{"compound": "TaMnCo2", "space_group": "P4/mmm", "system": "spins parallel", "method": "PBEsol", "a [Å]": 3.669, "cell length c [Å]": 3.553, "ρ_calc [g cm⁻³]": 12.28, "mean distance to the closest neighbouring atom [Å]": 2.554}
{"compound": "NbV2Ge6", "space_group": "C222", "system": "-2.25% biaxial strain in the (010) plane", "method": "r²SCAN", "a [Å]": 4.762, "b lattice parameter [Å]": 8.481, "cell length c [Å]": 6.482, "ρ_calc [g cm⁻³]": 7.999, "mean distance to the closest neighbouring atom [Å]": 2.551, "minimum distance from V to its nearest neighbors [Å]": 2.535}
{"compound": "Ag2ZnSnSTe3", "space_group": "Cm", "system": "+2% biaxial strain in the (001) plane", "method": "PBEsol", "a [Å]": 8.621, "b lattice parameter [Å]": 8.844, "cell length c [Å]": 7.441, "ρ_calc [g cm⁻³]": 5.826, "mean distance to the closest neighbouring atom [Å]": 2.530, "minimum distance from Zn to its nearest neighbors [Å]": 2.368}
{"compound": "HfZr7Si8", "space_group": "Cm", "method": "r²SCAN", "a [Å]": 10.61, "b lattice parameter [Å]": 7.582, "cell length c [Å]": 6.986, "ρ_calc [g cm⁻³]": 6.157, "mean distance to the closest neighbouring atom [Å]": 2.596, "conventional-cell β [°]": 90.07}
{"compound": "CaSiP2O8", "space_group": "C2/c", "method": "r²SCAN", "a [Å]": 15.52, "b lattice parameter [Å]": 4.962, "cell length c [Å]": 7.695, "ρ_calc [g cm⁻³]": 3.241, "mean distance to the closest neighbouring atom [Å]": 1.618, "conventional-cell β [°]": 116.8}
{"compound": "DyRu2Si2", "space_group": "I4/mmm", "method": "PBEsol", "a [Å]": 4.135, "cell length c [Å]": 9.512, "ρ_calc [g cm⁻³]": 8.592, "mean distance to the closest neighbouring atom [Å]": 2.516, "observed": "a = 4.131, c = 9.4 Å (diffraction)"}
{"compound": "Ga3N2As", "space_group": "R3", "system": "at 4.5 GPa", "method": "r²SCAN", "a [Å]": 5.931, "cell length c [Å]": 16.84, "ρ_calc [g cm⁻³]": 6.062, "mean distance to the closest neighbouring atom [Å]": 2.030, "minimum distance from Ga to its nearest neighbors [Å]": 1.922, "maximum first-shell Ga–neighbour separation r_max [Å]": 2.340}
{"compound": "Rh2Sn3Pb", "space_group": "Fmm2", "method": "r²SCAN", "a [Å]": 5.779, "b lattice parameter [Å]": 9.279, "cell length c [Å]": 9.100, "ρ_calc [g cm⁻³]": 10.47, "mean distance to the closest neighbouring atom [Å]": 2.806}
{"compound": "C2I4O2Pt2", "space_group": "C2/c", "system": "-0.75% biaxial strain in the (001) plane", "method": "r2SCAN+D3(BJ)", "a [Å]": 10.59, "b lattice parameter [Å]": 8.903, "cell length c [Å]": 13.10, "ρ_calc [g cm⁻³]": 5.517, "mean distance to the closest neighbouring atom [Å]": 1.879, "minimum distance from Pt to its nearest neighbors [Å]": 1.845}
{"compound": "HgSiSe", "space_group": "P3m1", "system": "at 2 GPa", "method": "PBEsol", "a [Å]": 3.646, "cell length c [Å]": 5.393, "ρ_calc [g cm⁻³]": 8.229, "mean distance to the closest neighbouring atom [Å]": 2.610, "minimum distance from Se to its nearest neighbors [Å]": 2.535, "maximum first-shell Se–neighbour separation r_max [Å]": 2.535}
{"compound": "Hf2VS2Se4", "space_group": "Cm", "system": "+1% biaxial strain in the (001) plane", "method": "r2SCAN+D3(BJ)", "a [Å]": 18.88, "b lattice parameter [Å]": 3.645, "cell length c [Å]": 5.993, "ρ_calc [g cm⁻³]": 6.345, "mean distance to the closest neighbouring atom [Å]": 2.529, "minimum distance from Se to its nearest neighbors [Å]": 2.496}
{"compound": "KMnVF6", "space_group": "P312", "method": "HSE06", "a [Å]": 5.498, "cell length c [Å]": 5.626, "ρ_calc [g cm⁻³]": 2.920, "mean distance to the closest neighbouring atom [Å]": 2.053, "minimum distance from F to its nearest neighbors [Å]": 1.951, "maximum first-shell F–neighbour separation r_max [Å]": 2.135}
{"compound": "VW3Se8", "space_group": "Pmm2", "system": "-1% biaxial strain in the (010) plane", "method": "r2SCAN+D3(BJ)", "a [Å]": 3.270, "b lattice parameter [Å]": 12.95, "cell length c [Å]": 5.673, "ρ_calc [g cm⁻³]": 8.532, "mean distance to the closest neighbouring atom [Å]": 2.503, "minimum distance from Se to its nearest neighbors [Å]": 2.465}
{"compound": "MgCuSTe", "space_group": "P4/mmm", "method": "r²SCAN", "a [Å]": 3.727, "cell length c [Å]": 5.732, "ρ_calc [g cm⁻³]": 5.164, "mean distance to the closest neighbouring atom [Å]": 2.635, "minimum distance from Mg to its nearest neighbors [Å]": 2.635, "maximum first-shell Mg–neighbour separation r_max [Å]": 2.866}
{"compound": "CuGaTeS", "space_group": "Cc", "method": "HSE06", "a [Å]": 8.070, "b lattice parameter [Å]": 8.073, "cell length c [Å]": 6.845, "ρ_calc [g cm⁻³]": 5.317, "mean distance to the closest neighbouring atom [Å]": 2.391, "conventional-cell β [°]": 124.9}
{"compound": "C4F6", "space_group": "R-3m", "system": "at 4.5 GPa", "method": "HSE06+D3", "a [Å]": 7.087, "cell length c [Å]": 7.603, "ρ_calc [g cm⁻³]": 2.441, "mean distance to the closest neighbouring atom [Å]": 1.308, "minimum distance from C to its nearest neighbors [Å]": 1.187, "maximum first-shell C–neighbour separation r_max [Å]": 1.447}
{"compound": "Mg2CuAl", "space_group": "P63/mmc", "method": "r²SCAN", "a [Å]": 4.355, "cell length c [Å]": 8.422, "ρ_calc [g cm⁻³]": 3.340, "mean distance to the closest neighbouring atom [Å]": 2.653}
{"compound": "SnO", "space_group": "Pnma", "method": "rev-vdW-DF2", "a [Å]": 11.86, "b lattice parameter [Å]": 3.380, "cell length c [Å]": 3.829, "ρ_calc [g cm⁻³]": 5.830, "mean distance to the closest neighbouring atom [Å]": 2.146, "observed": "SnO (tetragonal, P4/nmm): density 6.45 g/cm³ (298 K)"}
{"compound": "cubic K2TeBr6", "method": "HSE06", "a [Å]": 10.87, "ρ_calc [g cm⁻³]": 3.542, "mean distance to the closest neighbouring atom [Å]": 2.951, "minimum distance from Br to its nearest neighbors [Å]": 2.696, "maximum first-shell Br–neighbour separation r_max [Å]": 2.696, "observed": "a = 10.746 Å (diffraction)"}
{"compound": "Nb3Sb2", "space_group": "R-3m", "system": "at 2 GPa", "method": "r²SCAN", "a [Å]": 5.824, "cell length c [Å]": 21.53, "ρ_calc [g cm⁻³]": 8.227, "mean distance to the closest neighbouring atom [Å]": 2.865, "minimum distance from Sb to its nearest neighbors [Å]": 2.864, "maximum first-shell Sb–neighbour separation r_max [Å]": 2.997}
{"compound": "Ba2SrLu4O9", "space_group": "R32", "system": "at 10 GPa", "method": "r²SCAN", "a [Å]": 5.838, "cell length c [Å]": 24.21, "ρ_calc [g cm⁻³]": 8.407, "mean distance to the closest neighbouring atom [Å]": 2.210, "minimum distance from Ba to its nearest neighbors [Å]": 2.661, "maximum first-shell Ba–neighbour separation r_max [Å]": 2.749}
{"compound": "HT-TiPtGe", "method": "r²SCAN", "a [Å]": 6.408, "b lattice parameter [Å]": 3.882, "cell length c [Å]": 7.519, "ρ_calc [g cm⁻³]": 11.21, "mean distance to the closest neighbouring atom [Å]": 2.517, "minimum distance from Pt to its nearest neighbors [Å]": 2.446, "observed": "a = 6.381 Å (powder XRD, on the paper's own axes)"}
{"compound": "HgSnS", "space_group": "P3m1", "method": "r²SCAN", "a [Å]": 4.100, "ρ_calc [g cm⁻³]": 7.058, "mean distance to the closest neighbouring atom [Å]": 2.858}
{"compound": "In3GaAs3P", "space_group": "P4/mmm", "system": "-1.2% biaxial strain in the (001) plane", "method": "r²SCAN", "a [Å]": 3.889, "cell length c [Å]": 11.17, "ρ_calc [g cm⁻³]": 6.584, "mean distance to the closest neighbouring atom [Å]": 2.719, "minimum distance from As to its nearest neighbors [Å]": 2.672, "maximum first-shell As–neighbour separation r_max [Å]": 2.913}